{"compound": "SbI2Cl", "space_group": "Pnma", "system": "light: 405, lifetime: 1, gap: HSE06, bands: semilocal", "method": "HSE06, with r2SCAN's spin-orbit correction", "calculated band gap in the cell [eV]": 2.93}
{"compound": "AgZnInSe3", "space_group": "Cm", "method": "HSE06, with r2SCAN's spin-orbit correction", "calculated band gap in the cell [eV]": 0.94}
{"compound": "CdZnSe2", "space_group": "P-4m2", "system": "light: lamp, lifetime: 1, gap: HSE06, bands: semilocal, shift: 0.09", "method": "HSE06, with r2SCAN's spin-orbit correction and a shift set by hand", "remark": "with an input set by hand", "calculated band gap in the cell [eV]": 1.77, "observed": "CdZnSe2 (alloy, F-43m): band gap = 2.1 eV (experimental value quoted from Adachi's 2009 compilation)"}
{"compound": "ZnGaAlAs2Se", "space_group": "P3m1", "method": "HSE06, with r2SCAN's spin-orbit correction", "calculated band gap in the cell [eV]": 1.61}
{"compound": "AgMg2InTe4", "space_group": "I-4", "system": "light: sun, lifetime: 1, gap: HSE06, bands: semilocal", "method": "HSE06, with r2SCAN's spin-orbit correction", "calculated band gap in the cell [eV]": 1.69}
{"compound": "LiCu5Al6Te12", "space_group": "C2", "system": "light: 520, lifetime: 1, gap: HSE06, bands: semilocal", "method": "HSE06, with r2SCAN's spin-orbit correction", "calculated band gap in the cell [eV]": 2.18}
{"compound": "In4Ga3P3Se6", "space_group": "F222", "system": "light: sun, lifetime: 1, gap: HSE06, bands: semilocal", "method": "HSE06, with r2SCAN's spin-orbit correction", "calculated band gap in the cell [eV]": 1.30}
{"compound": "Mg2SnGeP4", "space_group": "I-4", "system": "light: 450, lifetime: 1, gap: HSE06, bands: semilocal", "method": "HSE06, with r2SCAN's spin-orbit correction", "calculated band gap in the cell [eV]": 2.25}
{"compound": "chalcopyrite LiInSe2", "space_group": "I-42d", "system": "light: 450, lifetime: 1, gap: HSE06, bands: semilocal", "method": "HSE06, with r2SCAN's spin-orbit correction", "calculated band gap in the cell [eV]": 2.51, "observed": "LiInSe2 (Pna21): band gap = 2.83 eV (300 K, UV-vis-NIR transmission)"}
{"compound": "Ga5AlAs6", "space_group": "P63cm", "system": "light: sun, lifetime: 1, gap: HSE06, bands: semilocal", "method": "HSE06, with r2SCAN's spin-orbit correction", "calculated band gap in the cell [eV]": 1.41}
{"compound": "ordered In0.5Ga0.5N", "space_group": "Pna21", "system": "light: sun, lifetime: 1, gap: HSE06, bands: semilocal", "method": "HSE06, with r2SCAN's spin-orbit correction", "calculated band gap in the cell [eV]": 1.73, "observed": "In0.5Ga0.5N (alloy, wurtzite, P63mc): band gap = 1.75 eV (film, 295 K, optical absorption)"}
{"compound": "CdAl2SnAs4", "space_group": "I-4", "method": "HSE06, with r2SCAN's spin-orbit correction", "calculated band gap in the cell [eV]": 1.12}
{"compound": "Li2AgAsS4", "space_group": "I-4", "system": "light: 520, lifetime: 1, gap: HSE06, bands: semilocal, shift: -0.34", "method": "HSE06, with r2SCAN's spin-orbit correction and a shift set by hand", "remark": "with an input set by hand", "calculated band gap in the cell [eV]": 2.32}
{"compound": "ordered In0.375Al0.625As", "space_group": "C2", "method": "HSE06, with r2SCAN's spin-orbit correction", "calculated band gap in the cell [eV]": 1.76}
{"compound": "PbSn6GeS8", "space_group": "Pm", "method": "HSE06, with r2SCAN's spin-orbit correction", "calculated band gap in the cell [eV]": 1.13}
{"compound": "MgHgZn2Te4", "space_group": "I-4", "system": "light: sun, lifetime: 1, gap: HSE06, bands: semilocal", "method": "HSE06, with r2SCAN's spin-orbit correction", "calculated band gap in the cell [eV]": 1.52}
{"compound": "BiSe2", "space_group": "C2/m", "method": "HSE06, with r2SCAN's spin-orbit correction", "calculated band gap in the cell [eV]": 0.77}
{"compound": "Ir2Si3Te3", "space_group": "R-3", "system": "light: 450, lifetime: 1, gap: HSE06, bands: semilocal", "method": "HSE06, with r2SCAN's spin-orbit correction", "calculated band gap in the cell [eV]": 1.48}
{"compound": "MgHg2Se3", "space_group": "Imm2", "method": "HSE06, with r2SCAN's spin-orbit correction", "calculated band gap in the cell [eV]": 0.89}
{"compound": "MgZn2Se3", "space_group": "Cmc21", "method": "HSE06, with r2SCAN's spin-orbit correction", "calculated band gap in the cell [eV]": 2.76}
{"compound": "TaOI2Br", "space_group": "Cm", "system": "light: lamp, lifetime: 1, gap: HSE06, bands: semilocal", "method": "HSE06, with r2SCAN's spin-orbit correction", "calculated band gap in the cell [eV]": 1.88}
{"compound": "chalcopyrite CdSiAs2", "space_group": "I-42d", "system": "light: 638, lifetime: 1, gap: HSE06, bands: semilocal", "method": "HSE06, with r2SCAN's spin-orbit correction", "calculated band gap in the cell [eV]": 1.39, "observed": "band gap = 1.55 eV (chalcopyrite, at Γ)"}
{"compound": "chalcopyrite LiInTe2", "system": "light: lamp, lifetime: 1, gap: HSE06, bands: semilocal, shift: -0.3", "method": "HSE06, with r2SCAN's spin-orbit correction and a shift set by hand", "remark": "with an input set by hand", "calculated band gap in the cell [eV]": 1.74, "observed": "band gap = 1.46 eV (chalcopyrite)"}
{"compound": "TeS7", "space_group": "P212121", "system": "light: 450, lifetime: 1, gap: HSE06, bands: semilocal", "method": "HSE06, with r2SCAN's spin-orbit correction", "calculated band gap in the cell [eV]": 2.55}
{"compound": "LiMg2BiTe", "space_group": "R3m", "system": "light: sun, lifetime: 1, gap: HSE06, bands: semilocal", "method": "HSE06, with r2SCAN's spin-orbit correction", "calculated band gap in the cell [eV]": 0.98}
{"compound": "MgGeP2", "space_group": "Pna21", "system": "light: 450, lifetime: 1, gap: HSE06, bands: semilocal", "method": "HSE06, with r2SCAN's spin-orbit correction", "calculated band gap in the cell [eV]": 2.12, "observed": "MgGeP2 (sphalerite, F-43m): band gap = 2.0 eV"}
{"compound": "K3LaBi2Se6", "space_group": "C2/m", "system": "light: 520, lifetime: 1, gap: HSE06, bands: semilocal", "method": "HSE06, with r2SCAN's spin-orbit correction", "calculated band gap in the cell [eV]": 2.07}
{"compound": "BaHfN2", "space_group": "P4/nmm", "system": "light: 520, lifetime: 1, gap: HSE06, bands: semilocal", "method": "HSE06, with r2SCAN's spin-orbit correction", "calculated band gap in the cell [eV]": 2.21, "observed": "band gap = 2.17 eV (polycrystal, optical absorption edge)"}
{"compound": "ordered Mg0.25Zn0.75Se", "space_group": "P-43m", "system": "light: 450, lifetime: 1, gap: HSE06, bands: semilocal", "method": "HSE06, with r2SCAN's spin-orbit correction", "calculated band gap in the cell [eV]": 2.52}
{"compound": "Ba4BiSbTe", "space_group": "I212121", "system": "light: sun, lifetime: 1, gap: HSE06, bands: semilocal", "method": "HSE06, with r2SCAN's spin-orbit correction", "calculated band gap in the cell [eV]": 1.15}
{"compound": "ordered Mg0.5Hg0.5Se", "space_group": "I-42d", "system": "light: 638, lifetime: 1, gap: HSE06, bands: semilocal", "method": "HSE06, with r2SCAN's spin-orbit correction", "calculated band gap in the cell [eV]": 1.60}
{"compound": "LiInGe2P4", "space_group": "I-4", "system": "light: 520, lifetime: 1, gap: HSE06, bands: semilocal", "method": "HSE06, with r2SCAN's spin-orbit correction", "calculated band gap in the cell [eV]": 1.88}